First-principles data

La₂ScLuO₆ (space group Pm) | SevenNet-0 (machine-learned potential) | isotropic shear modulus μ (Hill approximation) 41.34 GPa | Young's modulus (Voigt–Reuss–Hill average) 112.4 GPa
ordered In₀.₇₅Ga₀.₂₅S (space group P3m1), constrained to the In₃GaSe₄ lattice | PBEsol+D3 | me* 0.16 m0
TaMoCo6 (space group P4/mmm), at 2.5 GPa | PBE | density of states N(E) averaged over approximately EF ± 0.2 eV 0.931 states/eV per atom
Ag2Ga2SeS3 (space group P1), P1 order with 58% unlike pairs | MACE-MPA-0 (machine-learned potential) | ΔE vs. C2 order 68.89 meV/atom
HfZrGe2O8 (space group C2/m), on the lattice of HfZrTi2O8 | r²SCAN+D3(BJ) (remark: doubtful) | me* 0.84 m0
Ni₃Ag₃Sn₂ (space group Pmm2) | PBE | density of states N(E) averaged over approximately EF ± 0.2 eV 0.613 states/eV per atom
barium germanate (BaGeO₃) (space group P6₃mc) | LDA | computed minimum vertical band gap 3.526 eV
PdNi3 (space group Fm-3m), at 3 GPa | PBEsol | density of states N(E) averaged over approximately EF ± 0.2 eV 1.591 states/eV per atom | average vF 2.414 10⁵ m/s | DOS spin polarization near EF -55.74 % | largest atomic spin magnetic moment 0.625 μ_B
Au₂PbHfO₄ (space group P3̄m1) | MACE-MPA-0 (machine-learned potential) | single-crystal elastic constant C11 149.6 GPa | single-crystal elastic constant C12 74.92 GPa | single-crystal elastic constant C13 99.42 GPa | single-crystal elastic constant C33 161.3 GPa | single-crystal elastic constant C44 -16.60 GPa
ordered W₀.₅Mo₀.₅Se₂ (space group P6̄m2) | GW (G₀W₀@LDA) | computed minimum vertical band gap 1.711 eV; vs experimental value: W0.5Mo0.5Se2 (alloy, P63/mmc): smallest direct gap 1.56 eV (optical absorption at room temperature)
TiW3 (space group C2/m), +1% uniaxial strain along [010] | r2SCAN | computed bandgap energy 0.0 eV
sodium antimonide (Na₃Sb) (space group Pmm2), under uniaxial strain of +2.4% in the [010] direction | SevenNet-l3i5 (machine-learned potential) | volume per atom 29 Å³ per atom; vs experimental value: unstrained Na3Sb (P63/mmc): volume 29.48 Å³/atom (diffraction)
CsTlBr3 (space group Pm-3m), on the lattice of CsTlCl3 | r2SCAN | density of states N(E) averaged over approximately EF ± 0.2 eV 0.193 states/eV per atom
α-tin monoxide (space group P4/nmm) | PBEsol+D3(BJ) | volume per atom 16 Å³ per atom; vs experimental value: volume 18.13 Å³/atom (296 K, diffraction)
zinc-blende indium phosphide (space group F4̄3m), under uniaxial strain of -1.5% in the [110] direction | GW (G₀W₀@PBE) | computed minimum vertical band gap 1.237 eV; vs experimental value: unstrained InP (zinc-blende, F-43m): band gap 1.29 eV
hieratite (potassium hexafluorosilicate) | LDA | volume per atom 13 Å³ per atom; vs experimental value: volume 14.99 Å³/atom (diffraction)
iron(II) sulfide (FeS) (space group P6̄2c) | rev-vdW-DF2 | E_f -0.5 eV atom⁻¹; vs experimental value: FeS (pyrrhotite-α): formation enthalpy -100 kJ/mol (298 K)
Al₄SbPS₃ (space group P6̄m2), external pressure of 2 GPa | PBE | volumetric change -2.765 %
Nb₃Te₄ (space group P6₃/m), under biaxial strain of +1.5% in the (0001) plane | PBE | perpendicular strain ε⊥ along the (0001) normal -1.061 %
CdCoF4 (space group Cmmm), spins alternating (001) planes | rSCAN (remark: doubtful: it includes the strain energy of another functional's geometry) | energy relative to the ferromagnetically initialized state -5.28 meV per Co atom
lithium thioindate (LiInS₂) (space group I4̄2d), constrained to the LiInSe₂ lattice | r2SCAN | me* 0.33 m0
Ti₄ZnSiC₂ (space group P6̄m2) | r2SCAN | E_f -0.8 eV atom⁻¹
bismuth selenide (Bi₂Se₃), sheet | LDA | electron affinity χ 5.3 eV
Al₃P₂As (space group Imm2), constrained to the Ga₃P₂As lattice | r²SCAN+D3(BJ) | computed bandgap energy 1.8 eV